Computed values

| Crystal | Symmetry | System | measured | Functional | Calculated band-gap energy [eV] |
|---|---|---|---|---|---|
| Janus SSeSn | P3m1 | free-standing 2D crystal, 3-layer | SSeSn (alloy, P-3m1): band gap = 1.59 eV (nanostructure, diffuse reflectance) | PBE0@PBE | 2.0 |